r2SCAN meta-GGA predicts that the (010) surface of CdSb (Pbca) (8.2 Å film) has a calculated band gap E_g of 0.89 eV. Experimentally, bulk CdSb (Pbca) has a band gap of 0.45 eV (300 K, quoted from Ermanis and Miller).
DFT-LDA predicts that a 2D sheet of ZrHf3S4Se4 (Pm) (1 layer) has a calculated band gap E_g of 0.53 eV.